First-principles data

As measured, CoCeGe3 (I4mm) has a = 4.32, c = 9.835 Å (tetragonal BaNiSn3 type, 300 K, powder X-ray diffraction). DFT (PBEsol) predicts that CoCeGe3 [I4mm, #107] has a unit cell dimension a of 4.254 Å, a length of lattice vector c of 9.633 Å, a density ρ of 7.945 g/cm^3, a mean nearest-neighbour distance of 2.434 Å and a smallest interatomic separation of 2.253 Å.

HSE12s predicts that TaGe2 [P6222] has an electronic DOS in a window of about ±0.4 eV centered on the Fermi energy of 0.267 states/eV per atom.

r2SCAN meta-GGA gives Fe2Cs6O5 [Cm, #8] a highest spin magnetic moment among all atomic sites of 3.150 Bohr magnetons.

DFT (PBEsol) predicts that a (010) slab of AuMgSr [Pnma, #62] (6.7 Å thick) has a γ_surf of 0.8 J m-2.

SCAN+rVV10 gives a neutral Zn vacancy defect (site 2 of 3) in Zn4Cu3La2Mg [P-4m2, #115] (40-atom supercell) an electronic DOS in a window of about ±0.4 eV centered on the Fermi energy of 0.666 states/eV per atom.

GW (G₀W₀@r2SCAN) gives ordered GaP0.625As0.375 [P3m1, #156] a calculated widest gap in the density of states around E_F of 1.735 eV and a calculated occupied-unoccupied gap of 1.735 eV.

HSE06 hybrid DFT predicts that a neutral native As interstitial in AsNbO4 [P21, #4] (24-atom supercell) has a displacement d_max of the most displaced host atom of 0.718 Å.

BEEF-vdW gives Tl2MnSnCl6 [R-3] (remark: not the ground state; doubtful: it includes the strain energy of another functional's geometry) an enthalpy of formation of -1.2 eV atom⁻¹.

SCAN+rVV10 predicts that Bi on the As site (site 1 of 3) in Co3RhLa2As4 [C222, #21] (on 1 of 12 sublattice sites) (remark: doubtful: it includes the strain energy of another functional's geometry) has a substitution energy of 2.2 eV.

revTPSS gives Rb2NaMnH6 [P-3m1] an electron band mass of 1.91 m_e.

r2SCAN meta-GGA gives Zr on the Ca site in CaSr5 [Pmmn, #59] (on 1 of 4 sublattice sites) (remark: doubtful: the moment doesn't fit the electron count, so bands are partly filled on this k-mesh) a net μ_spin per cell of 9.501 Bohr magnetons and a highest spin magnetic moment among all atomic sites of 2.568 Bohr magnetons.

PET-OMat-S (machine-learned potential) gives Ba2CuZn [P63/mmc] an enthalpy of formation of -0.1 eV atom⁻¹.

r2SCAN+rVV10 gives Co on the Ag site (site 1 of 2) in Ag2BeSiSe4 [I-4, #82] (on 1 of 10 sublattice sites) a substitution energy of 1.1 eV.

HSEsol gives a (100) slab of Hg4CdSe3Te2 [Imm2, #44] (6.7 Å thick) a calculated E_gap of 1.2 eV.

HSE12s gives CoPd4Al5 [P4/mmm] a net spin moment of 0.2 μB/atom.

r2SCAN meta-GGA gives a (11-20) slab of SnAuPdSb [P3m1, #156] (4.2 Å thick) a work function Φ of 4.3 eV.

HSE06 hybrid DFT gives a (110) slab of Ga2In3Mg4 [C2/m, #12] (8.0 Å thick) (remark: doubtful: it includes the strain energy of another functional's geometry) a γ_surf of 0.6 J m-2.

DFT (PBEsol) gives S substituting for O (next to 2 Zr) in Gd2Zr2O7 [Fd-3m] (1 in 28) a unit cell dimension a of 10.65 Å, a mean distance between the dopant and its 2 nearest neighbours of 2.478 Å and a per-atom volume change ΔV/V_0 of 4.127 %.

r2SCAN meta-GGA gives a neutral As antisite on the S site in a sheet of SiAsS (36-atom supercell) a net μ_spin per cell of 1 Bohr magnetons and a highest spin magnetic moment among all atomic sites of 0.362 Bohr magnetons.

r2SCAN+rVV10 gives a neutral P vacancy defect (site 2 of 4) in Al6P4AsSb [Pm, #6] (48-atom supercell) a calculated widest gap in the density of states around E_F of 0.419 eV and a calculated occupied-unoccupied gap of 0.419 eV.

DFT (PBEsol) gives a (10-10) slab of InAu [P63/mmc, #194] (11.2 Å thick) a work function Φ of 4.0 eV.

DFT (PBEsol) gives a (11-20) slab of RhSrBaGe [R3m, #160] (6.5 Å thick) a γ_surf of 0.7 J m-2.

r2SCAN meta-GGA gives a (110) slab of Cu4Pd5W [P4/mmm, #123] (3.9 Å thick) a work function Φ of 4.9 eV.

r2SCAN meta-GGA predicts that a neutral Y vacancy defect in AlSc4YN6 [P3m1, #156] (48-atom supercell) has a mean outward displacement of first-shell atoms from the defect site of 0.119 Å and a displacement d_max of the most displaced host atom of 0.126 Å.